Simulation summary

orthorhombic Al4InNAs4 [Imm2] | PBEsol | volume 21 Å³ per atom
tetragonal V2Co [I4/mcm] | LDA | volume 12 Å³ per atom
Hf4ZnGeC2 [P-6m2] | r²SCAN | volume 16 Å³ per atom
Mg5ZnO6 [P-4m2], at 1.5 GPa | PBEsol | volume 14 Å³ per atom
La3TaO7 [C2221] | PBEsol | volume 15 Å³ per atom
tetragonal InNiCu2Sn8 [I4/mmm] | r2SCAN+rVV10 | volume 23 Å³ per atom
tetragonal Na2LiTaS4 [P-42m], -2% strain applied along the [100] axis | HSE06 | volume 36 Å³ per atom
KNaAg2Se2 [P-3m1] | PET-MAD-S 1.6 (machine-learned potential) | volume 25 Å³ per atom
tetragonal Al5P4As [I-4] | LDA | volume 21 Å³ per atom
TiAl [Pnma] | PBEsol | volume 16 Å³ per atom
AgAlS2 [P3m1], -1% biaxial strain in the (10-10) plane | PBEsol | volume 18 Å³ per atom [experiment: unstrained AgAlS2 (P3m1): volume = 18.14 Å³/atom (diffraction)]
Nb2Ta [C2/m], +1.5% uniaxial strain along [100] | PBEsol (remark: doubtful: it relaxed to a cell whose proportions differ from the given one's by over 8%) | volume 18 Å³ per atom
tetragonal Sc2HfInC [P4/mmm], +1% strain applied along the [110] axis | vdW-DF-cx | volume 18 Å³ per atom
rhombohedral CdZn4S3Te2 [R3m], (11-20) biaxial strain, ε = +0.75% | HISS | volume 24 Å³ per atom
orthorhombic SnSiO4 [Cmmm], (001) biaxial strain, ε = -4.5% | PBEsol | volume 9 Å³ per atom
tetragonal BaCdAu2Ga [I-4m2] | LDA | volume 23 Å³ per atom